First-principles data

We ran SevenNet-l3i5 (machine-learned potential) on ordered Sn0.25Ge0.25Si0.5S2 [Imm2] and found that its V/N is 20.6 Å³ per atom.
When AlAs2Ga2Sb [P3m1] (uniaxial strain ∥ [11-20]: +1%) is calculated with LDA, the V/N is 24.2 Å³ per atom.
We ran PBE on alpha-iron sesquioxide [R-3c] ((0001) plane strained biaxially by +1.5%) (remark: doubtful: the run may have ended in a false, metastable or unconverged electronic or spin state) and found that its CBM effective mass is 3.03 mₑ.
When β-germanium(IV) nitride (+3.6% strain along [1-100], no Poisson relaxation) is calculated with PBEsol (remark: doubtful), the direction-averaged hole mass mh (harmonic mean) is 3.889 mₑ and the E_strain is 14.08 meV/atom.
When ordered Sn0.25Si0.75 [P3m1] ([11-20], [0001] shear strain component = +4.5%) is calculated with PBEsol, the near-Fermi-level density of states (DOS, window half-width ≈ 0.4 eV) is 0.185 states/eV per atom, the E_strain is 4.877 meV/atom and the shear stress is 1.480 GPa.
We ran r2SCAN on IrRe3 [I4/mmm] ((001) plane strained biaxially by -1%) and found that its strain perpendicular to the (001) plane is 0.847 %.
When ordered CdS0.5Se0.5 [P4/mmm] (at 6 gigapascals) is calculated with PBE+D3, the V/N is 20.2 Å³ per atom.
We ran r2SCAN on In3As2Sb [I-4m2] and found that its calculated E_gap is 0.00 eV.
When Sb2SeTe2 [C2/m] is calculated with LDA, the ΔEf is -0.09 eV/atom.
We ran PBEsol on disilicon dinitride oxide [Cmc21] ((010) plane strained biaxially by -3%) and found that its V/N is 11.4 Å³ per atom. Experimentally, unstrained Si2N2O (Cmc21) has a volume of 11.82 Å³/atom (diffraction).
When B7InN8 [Amm2] (at 1 gigapascals) is calculated with GFN1-xTB (tight binding), the calculated E_gap is 0.67 eV.
When AgAl [P-6m2] is calculated with revPBE, the lowest ω_opt(Γ) (< 0 if imaginary) is 118.7 cm-1.
When lanthanum lutetium oxide [P3m1] is calculated with PBE (remark: doubtful), the average nearest-neighbour interatomic distance is 2.263 Å.
When Si6TaTiV [P2] is calculated with LDA, the ΔEf is -0.61 eV/atom.
When AsIn6P5 [C222] ((001) plane strained biaxially by -2.4%) is calculated with PBE, the V/N is 26.3 Å³ per atom.
We ran PBEsol on Mo2N4NbZr [P2/m] (remark: without LO-TO splitting) and found that its highest phonon wavenumber at q = 0 (without LO–TO splitting) is 608 cm-1.